Lattice constant c, by material and method

CsMgCl3 (P63/mmc). Experiment gives 6.187 Å and 6.18 Å (single crystal, single-crystal X-ray diffraction). Calculations give 6.142 Å with DFT (PBEsol) and 6.162 Å with DFT (r2SCAN).

ZrCoSn (P-62m). In the lab it is 3.571 Å (diffraction). Calculations give 3.609 Å with DFT (r2SCAN).

SnS2 (R-3m). In the lab it is 53 Å (rhombohedral R-3m) and 53.118 Å (18R). Calculations give 52.55 Å with rVV10, 54.93 Å with HSE06+D3, 53.67 Å with r2SCAN+rVV10 and 53.57 Å with r2SCAN+D3(BJ).

ζ′-Au5Sn. Experiment gives 14.333 Å (diffraction). Calculations give 14.34 Å with DFT-LDA, 14.4 Å with DFT (PBEsol), 14.52 Å with DFT (r2SCAN) and 14.66 Å with DFT (PBE).

HoNi10Si2 (P4/nmm). In the lab it is 4.657 Å (diffraction). Calculations give 4.662 Å with DFT (PBE).

Ce3Al (P63/mmc). Measurements give 5.42 Å (polycrystal, X-ray diffraction), 5.451 Å (α, hexagonal), 5.45 Å (hexagonal) and 5.462 Å (α, A3). Calculations give 5.177 Å with DFT-LDA, 5.442 Å with PBE0, 5.3 Å with DFT (PBE), 5.335 Å with DFT (r2SCAN) and 5.453 Å with hybrid DFT (HSE06).

Ba5Al5Pb (P-6m2). Measurements give 11.12 Å (diffraction). Calculations give 11.22 Å with DFT (PBE) and 11.18 Å with DFT (r2SCAN).

CaPdBN (P4/nmm). Measurements give 7.609 Å (tetragonal). Calculations give 7.608 Å with DFT (r2SCAN).

CaCN2 (R-3m). Measurements give 14.88 Å (F5_1 type), 14.85 Å (CsCl2I type) and 14.714 Å (diffraction). Calculations give 14.87 Å with DFT (PBE), 14.78 Å with DFT (PBEsol) and 14.83 Å with DFT (r2SCAN).

CeRu2As2 (I4/mmm). Experiment gives 10.387 Å (300 K, powder XRD). Calculations give 10.21 Å with DFT (PBEsol).

YbBi2O4Cl (P4/mmm). Measurements give 8.817 Å (tetragonal P4/mmm, 30 K, time-of-flight neutron powder diffraction) and 8.856 Å (diffraction). Calculations give 8.898 Å with DFT (r2SCAN) and 9.076 Å with DFT (PBE).

K3Bi (P63/mmc). Measurements give 10.933 Å (LT, Na3As type, phase stable below 673 K) and 10.93 Å (Na3As type). Calculations give 10.6 Å with DFT-LDA.

Ba3BPO3 (P63/mmc). Experiment gives 13.506 Å (diffraction). Calculations give 13.35 Å with DFT (PBEsol) and 13.62 Å with DFT (r2SCAN).

rutile RhO2. Experiment gives 3.088 Å (rutile) and 3.09 Å (rutile). Calculations give 3.11 Å with DFT (PBE), 3.092 Å with DFT (r2SCAN) and 3.079 Å with DFT (PBEsol).

hexagonal V5Si3. In the lab it is 4.832 Å (Mn5Si3 type) and 4.842 Å (D8_8). Calculations give 4.779 Å with DFT (PBEsol), 4.835 Å with DFT (PBE) and 4.798 Å with DFT (r2SCAN).

ε-InSe (P-6m2). Measurements give 16.64 Å (X-ray diffraction) and 16.7 Å (ε). Calculations give 17.12 Å with HSE06+D3, 16.84 Å with r2SCAN+rVV10, 16.88 Å with r2SCAN+D3(BJ) and 16.61 Å with PBE+D3(BJ).